Crystal & Symmetry & Case & Method & Remark & Result & measured \\
\hline
tetragonal magnesium gallium selenide (MgGa$_2$Se$_4$) & P$\bar{4}$2m & - & MS2 & - & conduction-band effective mass 0.18 mₑ & - \\
HgTe & P63/mmc & - & r2SCAN & - & average volume per atom 28.8 Å³/atom & HgTe (F-43m): volume = 33.85 Å³/atom (diffraction) \\
Ga2AsSb & P-4m2 & +0.75% biaxial strain in the (001) plane & PBEsol & - & lowest optical-branch frequency at the BZ center (negative for an imaginary mode) 46.02 cm⁻¹; lattice thermal conductivity (κ$_{xx}$ + κ$_{yy}$ + κ$_{zz}$)/3 at 300 K 17.04 W/(m K); lattice contribution to the thermal conductivity normal to the c axis at 300 K 18.02 W/(m K); lattice thermal conductivity in the c direction at 300 K 15.06 W/(m K); average lattice thermal conductivity of the isotopically pure crystal at 300 K 17.32 W/(m K) & - \\
BeZnS2 & P-4m2 & +1.5% biaxial strain in the (001) plane & PBEsol & - & average volume per atom 16.8 Å³/atom & - \\
rhombohedral gadolinium nickel oxide (GdNiO$_3$) & R$\bar{3}$c & - & r2SCAN & doubtful: the cells may be in different spin or electronic states, so their differences needn't come from the stated change & formation enthalpy -2.47 eV/atom & - \\
monoclinic sodium lanthanum bismuth sulfide (Na$_2$LaBiS$_4$) & P2/m & - & DD-r2SCANH & - & computed band-gap energy 3.01 eV & - \\
cubic SrZn$_2$Y intermetallic & Fm$\bar{3}$m & - & PBEsol & - & average volume per atom 24.4 Å³/atom & - \\
trigonal lead calcium sulfide (Pb$_2$CaS$_3$) & P$\bar{3}$m1 & - & LDA & without LO-TO splitting & maximum zone-center phonon frequency (no LO-TO splitting) 271 cm⁻¹ & - \\
orthorhombic HfNb$_2$Mn intermetallic & Immm & - & MACE-MPA-0 (machine-learned potential) & without LO-TO splitting & maximum zone-center phonon frequency (no LO-TO splitting) 223 cm⁻¹ & - \\
rhombohedral francium potassium bromide (FrKBr$_2$) & R$\bar{3}$m & - & rev-vdW-DF2 & - & computed band-gap energy 3.76 eV & - \\
orthorhombic strontium aluminum oxide (SrAl$_2$O$_4$) & Pnma & at 2.5 GPa & HSE06 & - & computed minimum direct band gap 6.288 eV & SrAl2O4 (P21) at ambient pressure: optical gap = 6.5 eV (onset of fundamental absorption in VUV spectra) \\
monoclinic rubidium thallium indium oxide (Rb$_3$Tl$_2$InO$_6$) & C2/m & - & PBEsol & - & formation enthalpy -1.22 eV/atom & - \\
cubic palladium thallium fluoride (PdTl$_2$F$_6$) & Fm$\bar{3}$m & - & r2SCAN+SOC & - & computed minimum direct band gap 1.935 eV & - \\
cubic Ti$_2$WCu intermetallic & Fm$\bar{3}$m & - & HSE06 & - & N(E) within ~0.2 eV of E$_F$ 0.609 states/eV per atom; average band velocity magnitude at E$_F$ 4.500 10⁵ m/s; G$_{VRH}$ 67.22 GPa; Young's modulus (Voigt–Reuss–Hill average) 178.5 GPa; C$_{11}$ 248.6 GPa; C$_{12}$ 134.8 GPa & - \\
cubic Cs$_2$LiSbBr$_6$ & Fm$\bar{3}$m & - & PBEsol & - & average volume per atom 33.0 Å³/atom & - \\
cubic vanadium tungsten silicide (V$_6$WSi) & Pm$\bar{3}$ & - & PBEsol & - & N(E) within ~0.2 eV of E$_F$ 0.816 states/eV per atom; G$_{VRH}$ 86.48 GPa; Young's modulus (Voigt–Reuss–Hill average) 228.5 GPa; C$_{11}$ 329.7 GPa; C$_{12}$ 155.0 GPa; C$_{44}$ 85.90 GPa & - \\